Simulation summary

Bi1 Cr4 Li1 O8 in I4̄m2, +1.2% uniaxial strain along [100] | DFT-PBEsol | volume: 11.1 Å³/atom
As1 B1 In1 Sb1 in Pmm2 | r2SCAN+rVV10 | volume: 22.8 Å³/atom
Ba2 Nb1 O6 Zr1 in P4/mmm | MACE-MPA-0 (machine-learned potential) | volume: 14.9 Å³/atom
S2 Se1 Zn3 in P3m1 | PW91 | volume: 21.1 Å³/atom
GaAlN2 in R3m | DFT-PBEsol | volume: 10.9 Å³/atom
CsCl-type SiCo | DFT (LDA) | volume: 10.1 Å³/atom
Ca1 O6 Pb1 Ti2 in I4̄2m | DFT-PBE | volume: 12.0 Å³/atom
Al4 Ga1 In1 P6 in C222, -0.75% uniaxial strain along [010] | GFN1-xTB (tight binding) | volume: 22.3 Å³/atom
face-centered cubic Pd | GFN1-xTB (tight binding) | volume: 15.8 Å³/atom; vs measured: volume 14.75 Å³/atom (diffraction)
ordered Ba₀.₅Sr₀.₅Sn₀.₇₅Si₁.₂₅ in Cm, -2% biaxial strain in the (001) plane | MACE-MPA-0 (machine-learned potential) | volume: 27.3 Å³/atom
MgZnSSe in P3m1 | PBEsol+U | volume: 22.5 Å³/atom
Al1 Ga4 In1 P6 in Cm | PET-OMat-S (machine-learned potential) | volume: 21.7 Å³/atom
Ba2 O9 Sr1 Zr3 in P3̄m1 | rigid-ion Morse (force field) | volume: 14.6 Å³/atom
MgHgZn2O4 in P3m1 | DFT-PBEsol | volume: 12.9 Å³/atom
vacancy-ordered double perovskite K₂PtBr₆ in Fm3̄m | vdW-DF-cx | volume: 29.9 Å³/atom; vs measured: volume 30.80 Å³/atom (diffraction)
Pt1 Ta1 Zn1 Zr1 in P4mm | MACE-MPA-0 (machine-learned potential) | volume: 17.5 Å³/atom